formula & symmetry & case & theory & remark & result & observed \\
\hline
Sc4O & Cmce & +1.2% shear strain between [001] and [010] & r²SCAN & - & density of states within about 0.2 eV of the Fermi energy 1.583 states/eV per atom; energy difference ΔE with respect to the unstrained lattice 0.301 meV/atom; τ$_{shear}$ 0.441 GPa & - \\
Co$_{7}$Pt & Fmm2, No. 42 & - & PET-OMat-S (machine-learned potential) & - & lowest zone-centre optic mode frequency (negative when imaginary) 109.9 cm^-1 & - \\
CdZnSSe & P6$_{3}$mc, No. 186 & biaxial ε$_{∥}$ = +1%, (10-10) plane & r²SCAN0 & - & theoretical band-gap energy 3.06 eV & Cd0.5Zn0.5S0.5Se0.5 (wurtzite, P63mc): band gap 2.43 eV (film, 300 K, optical transmission) \\
Ag$_{2}$NiSn & P3m1, No. 156 & - & PET-OMat-S (machine-learned potential) & - & bulk modulus 80 GPa & - \\
BaSr2Cu4 & Immm & - & PBEsol & - & lowest zone-centre optic mode frequency (negative when imaginary) 59.83 cm^-1 & - \\
Ca$_{2}$TaTiO$_{6}$ & R3, No. 146 & - & MACE-MPA-0 (machine-learned potential) & - & single-crystal elastic constant C44 78.74 GPa; Hill-averaged Poisson ratio 0.305; longitudinal wave velocity of the polycrystalline aggregate 6.764 km/s; aggregate shear-wave velocity V$_{S}$ 3.582 km/s; θ$_{D}$ from elastic constants 517.4 K & - \\
C$_{20}$H$_{14}$N$_{2}$S$_{6}$ & P2$_{1}$/c, No. 14 & pressurized to 4.5 GPa & HLE17 & - & theoretical band-gap energy 0.70 eV & - \\
LuMn$_{2}$Ge$_{2}$ & I4/mmm, No. 139 & - & PBEsol & - & density of states within about 0.2 eV of the Fermi energy 0.545 states/eV per atom; degree of spin polarisation around E$_{F}$ -21.30 %; highest spin moment of any atom 1.995 Bohr magnetons & ordered moment 2.32 μB (polycrystal, for Mn, 2 K, neutron powder diffraction) \\
La2CuAu3Sb4 & P-4m2 & - & PET-MAD-S 1.6 (machine-learned potential) & - & average volume per atom 24.3 Å3/atom & - \\
HfMnPd$_{6}$ & P4/mmm, No. 123 & - & HSE12s & - & magnetization M 0.60 Bohr magnetons per atom & - \\
Rh$_{3}$B$_{2}$ & Imma, No. 74 & - & MACE-MPA-0 (machine-learned potential) & - & ΔE$_{f}$ -0.29 eV atom⁻¹ & - \\
AlB3N2P2 & Pmm2 & - & PET-MAD-S 1.6 (machine-learned potential) & - & bulk modulus 137 GPa & - \\
Sc$_{2}$InTe & P6$_{3}$/mmc, No. 194 & - & PET-OMat-S (machine-learned potential) & - & ΔE$_{f}$ -0.68 eV atom⁻¹ & - \\
Zr$_{3}$Rh$_{2}$PdAlIn$_{2}$ & Amm2, No. 38 & biaxial ε$_{∥}$ = -2%, (001) plane & HSE06 & - & average volume per atom 18.0 Å3/atom & - \\
brownmillerite Sr$_{2}$In$_{2}$O$_{5}$ & Ima2, No. 46 & +1.6% biaxial strain in (100), no Poisson relaxation & r²SCAN & - & average nearest-neighbor distance ⟨d$_{NN}$⟩ 2.189 Å; minimum first-shell coordination distance d$_{min}$ of In 2.042 Å; maximum distance from In to its first-shell neighbors 2.272 Å & - \\
InGa$_{3}$Al$_{4}$N$_{8}$ & P3m1, No. 156 & - & HSE06 & - & electron band mass 0.35 mₑ & - \\
CrRu$_{2}$Ir$_{6}$ & C2/m, No. 12 & biaxial ε$_{∥}$ = -0.8%, (001) plane & PBEsol & - & density of states within about 0.2 eV of the Fermi energy 0.885 states/eV per atom; energy difference ΔE with respect to the unstrained lattice 4.233 meV/atom; direction-averaged in-plane stress σ$_{ip}$ (positive for tension) -6.334 GPa & - \\
CH$_{3}$N$_{3}$O$_{2}$Se & P-1, No. 2 & - & r²SCAN+D3(BJ)-ATM & doubtful & hole effective mass (harmonic mean over directions) 3.859 mₑ & - \\
LiRhS$_{2}$ & R-3m, No. 166 & - & PBEsol & - & crystallographic density D$_{x}$ 4.678 g/cm^3; average nearest-neighbor distance ⟨d$_{NN}$⟩ 2.434 Å; a-axis lattice constant 3.549 Å; c-axis length 16.98 Å; mean Li-site bond distance (CN = 6) 2.624 Å & - \\
MnB4 & Immm & spins parallel & r²SCAN+rVV10 & - & magnetization M 0.13 Bohr magnetons per atom & - \\
GeSi$_{2}$O$_{6}$ & C222, No. 21 & +1.6% biaxial strain in (001), no Poisson relaxation & r²SCAN & - & average nearest-neighbor distance ⟨d$_{NN}$⟩ 1.634 Å; minimum first-shell coordination distance d$_{min}$ of Si 1.620 Å; maximum distance from Si to its first-shell neighbors 1.622 Å & - \\
TiZnIn$_{2}$ & P4/mmm, No. 123 & - & HSE06 & - & lowest zone-centre optic mode frequency (negative when imaginary) 100.2 cm^-1 & - \\
Zr$_{3}$MoSe$_{2}$Te$_{6}$ & P2/m, No. 10 & - & PET-OMAD-S (machine-learned potential) & doubtful: it includes the strain energy of another functional's geometry & ΔE$_{f}$ -0.77 eV atom⁻¹ & - \\
monoclinic Ca2MoRuO6 & No. 12 & - & r²SCAN+rVV10 & - & density of states within about 0.2 eV of the Fermi energy 0.502 states/eV per atom & - \\
SrCaCu$_{4}$O$_{4}$ & I-4m2, No. 119 & - & r²SCAN & - & average volume per atom 13.9 Å3/atom & - \\
SrVAlS$_{4}$ & P4/nbm, No. 125 & - & HSE06 & - & hole effective mass (harmonic mean over directions) 1.489 mₑ; highest spin moment of any atom 1.817 Bohr magnetons & - \\
Ca$_{3}$Sc$_{3}$Sn$_{2}$TaO$_{14}$ & P321, No. 150 & pressurized to 6 GPa & HSE06 & - & theoretical smallest valence-to-conduction band gap at the same k-point 4.805 eV; hole effective mass (harmonic mean over directions) 1.611 mₑ & - \\
Mg$_{3}$InN$_{3}$ & P6$_{3}$/mmc, No. 194 & - & PBEsol & - & single-crystal elastic constant C33 226.8 GPa; single-crystal elastic constant C44 6.59 GPa; Hill-averaged Poisson ratio 0.392 & - \\
NaScRuH6 & F-43m & - & PBEsol & - & average volume per atom 8.3 Å3/atom & - \\
TiCuAl & Imma & - & PBEsol & - & magnetization M 0.30 Bohr magnetons per atom & - \\
SrAu$_{2}$SiS$_{4}$ & I222, No. 23 & - & TASK & - & electron band mass 0.35 mₑ & - \\
stannite-type CuMn2InSe4 & I-42m & - & PBEsol & - & electron band mass 0.26 mₑ & - \\